First-principles data

Cd3Hg3SSe5 (space group P3m1) was studied in PET-OMAD-S (machine-learned potential), where its volume equals 27.9 Å³ per atom. Within PBEsol, marcasite-type iron diselenide (-1.2% uniaxial strain along [010]) (remark: doubtful) is found to have a volume of 15.9 Å³ per atom. As measured, unstrained FeSe2 (Pnnm) has a volume of 16.51 Å³/atom (148 K, diffraction). Within LDA, Sn5SSe4 (space group #166) (-0.5% biaxial strain in the (0001) plane) is found to have a volume of 25.0 Å³ per atom. Within PBE, Al2MnNi (space group #123) is found to have a volume of 12.6 Å³ per atom. Within r²SCAN, Ge3Si5C4 (space group #6) (+0.8% biaxial strain in the (100) plane) is found to have a volume of 13.7 Å³ per atom. TiWO5 (space group Amm2) (+0.75% biaxial strain in the (100) plane) was studied in MACE-MPA-0 (machine-learned potential), where its volume equals 13.8 Å³ per atom. Within r2SCAN+rVV10, GaInNAs (space group #160) (at 4 GPa) is found to have a volume of 17.0 Å³ per atom. Within MACE-MPA-0 (machine-learned potential), SrAg2Si2 (space group #139) (at 3 GPa) is found to have a volume of 20.0 Å³ per atom. When SrAg2Si2 (I4/mmm) at ambient pressure is measured, the volume is 20.11 Å³/atom (diffraction). Within PBEsol, Nb3AlC2 (space group P63/mmc) (+2% biaxial strain in the (0001) plane) is found to have a volume of 13.5 Å³ per atom. B1 vanadium carbide was studied in PBEsol, where its volume equals 8.7 Å³ per atom. In experiments on VC (Fm-3m), the volume is 9.14 Å³/atom (diffraction). Within PBE, TaNbC2 (space group #166) (-2.25% uniaxial strain along [1-100]) is found to have a volume of 11.1 Å³ per atom. PbTi2SnO6 (space group #123) (at 3 GPa) was studied in MACE-MPA-0 (machine-learned potential), where its volume equals 12.2 Å³ per atom. Within PBEsol, Cd2Zn3S3Se2 (space group #160) (-1.5% uniaxial strain along [0001]) is found to have a volume of 22.5 Å³ per atom. GeSnSTe (space group P4/mmm) (at 4 GPa) was studied in PBE, where its volume equals 25.0 Å³ per atom. Within PBE, CaZrIr6Si4 (space group #191) (at 9 GPa) is found to have a volume of 15.6 Å³ per atom. Within PBE+SOC, In5Sn (space group #155) (-1% biaxial strain in the (0001) plane) is found to have a volume of 27.5 Å³ per atom. Within PBE, Cr2CN (space group #187) (-1.5% uniaxial strain along [0001]) is found to have a volume of 8.1 Å³ per atom. KLaTi2O6 (space group #38) (+1% biaxial strain in the (001) plane) was studied in PBEsol, where its volume equals 11.9 Å³ per atom. CdMgF4 (space group Cmmm) was studied in PET-OMat-S (machine-learned potential), where its volume equals 13.7 Å³ per atom. SnGe2O3 (space group #139) was studied in SevenNet-0 (machine-learned potential), where its volume equals 17.1 Å³ per atom. zinc-blende indium antimonide (space group #216) was studied in PBE, where its volume equals 36.2 Å³ per atom. Measurements on it find a volume of 33.98 Å³/atom (diffraction). Within PBEsol, RuCoPtNi (space group #47) is found to have a volume of 12.4 Å³ per atom. Within GFN1-xTB (tight binding), SnGe3C4 (space group #6) is found to have a volume of 13.3 Å³ per atom. Within SevenNet-0 (machine-learned potential), bcc cobalt is found to have a volume of 10.9 Å³ per atom. In experiments on Co (Fm-3m), the volume is 11.13 Å³/atom (diffraction). WC-type vanadium nitride was studied in PBEsol, where its volume equals 8.4 Å³ per atom. In the lab, VN (Fm-3m) shows a volume of 8.82 Å³/atom (293 K, diffraction). AlB7N8 (space group #35) (-3% uniaxial strain along [001]) was studied in GFN1-xTB (tight binding) (remark: doubtful: it relaxed to a cell whose proportions differ from the given one's by over 8%), where its volume equals 10.1 Å³ per atom. Within PBE, Sr2SnZrO6 (space group Pmm2) is found to have a volume of 14.3 Å³ per atom. GaB7N8 (space group #44) (at 0.5 GPa) was studied in rev-vdW-DF2, where its volume equals 9.6 Å³ per atom. PbIn (space group R-3m) was studied in LDA, where its volume equals 26.9 Å³ per atom. Within PBEsol, KAlSiO4 (space group #159) is found to have a volume of 14.5 Å³ per atom. Measurements on it find a volume of 14.32 Å³/atom (diffraction). Within PET-OMat-S (machine-learned potential), WRe7 (space group #47) is found to have a volume of 15.3 Å³ per atom. Within r²SCAN, TaNbP2 (space group #44) (-1% uniaxial strain along [100]) is found to have a volume of 15.8 Å³ per atom.